## Ni$_5$Pd (space group P2/m)
MEAM (force field) results
remark: without LO-TO splitting
highest-frequency Γ mode without LO–TO splitting: 302 1/cm

## RuPd (space group P4/mmm)
PBEsol results
incompressibility: 273 GPa

## B2 AlIr (space group Pm-3m), (1 1 0) slab, 19.0-Å-thick slab
PBEsol results
surface formation energy: 2.00 J/m2

## Mo$_2$WNb (space group Cmm2)
r2SCAN+rVV10 results
V/N: 16.1 A^3/atom

## MgCdTe$_2$ (space group P3m1), (11-20) slab, 11.4-Å-thick slab
PET-MAD-S 1.6 (machine-learned potential) results
surface formation energy: 0.30 J/m2

## tantala (Ta$_2$O$_5$) (space group Cmmm)
PBE results
V/N: 14.1 A^3/atom
measured: Ta2O5 (Pmmm): volume 12.73 Å³/atom (diffraction)

## Hg3SeTe2 (space group P3m1)
PET-OMAD-S (machine-learned potential) results
V/N: 32.7 A^3/atom

## Al6TeSe3S2, sheet
PBE results
remark: doubtful
EA: 3.82 eV

## indium triphosphide (InP$_3$) (space group R-3m)
PBEsol results
remark: doubtful
near-Fermi-level density of states (DOS, window half-width ≈ 0.4 eV): 0.141 states/eV per atom

## Cu3Au-type Pt$_3$Mn
PBEsol results
near-Fermi-level density of states (DOS, window half-width ≈ 0.2 eV): 0.804 states/eV per atom
mean Fermi velocity ⟨v$_F$⟩: 4.111 10⁵ m/s
spin polarization near the Fermi level: 28.92 %
highest spin magnetic moment among all atomic sites: 3.705 μ_B
measured: ordered moment 3.6 μB (for Mn, 77 K, neutron diffraction with magnetization)

## anti-Ruddlesden-Popper Sr$_4$Sb$_2$O, (1 0 0) slab, 9.9-Å-thick slab
HSE06@PBE results
calculated VBM–CBM gap: 0.89 eV

## TaTiSi$_2$ (space group Immm), (1 0 0) slab, 3.6-Å-thick slab
WC results
remark: doubtful
near-Fermi-level density of states (DOS, window half-width ≈ 0.2 eV): 0.967 states/eV per atom

## GaTlSeTe (space group P-6m2), As$_{Te}$, site fraction 1/8
PBE+D3(BJ) results
lattice parameter along the a axis: 4.119 Å
lattice parameter c: 16.48 Å
average distance from the impurity site to the 3 nearest atoms: 2.462 Å
ΔV/V (per-atom volumes): -2.050 %

## Hf$_2$Te$_3$S$_3$ (space group Pm)
PBE+D3(BJ) results
V/N: 23.7 A^3/atom

## InAl$_3$O$_6$ (space group Pc)
SevenNet-0 (machine-learned potential) results
transverse elastic wave velocity in the polycrystal: 4.374 km/s
Debye temperature from elastic constants: 687.2 K

## Ti$_3$ZrN$_4$ (space group Pm-3m)
LAK results
near-Fermi-level density of states (DOS, window half-width ≈ 0.4 eV): 0.399 states/eV per atom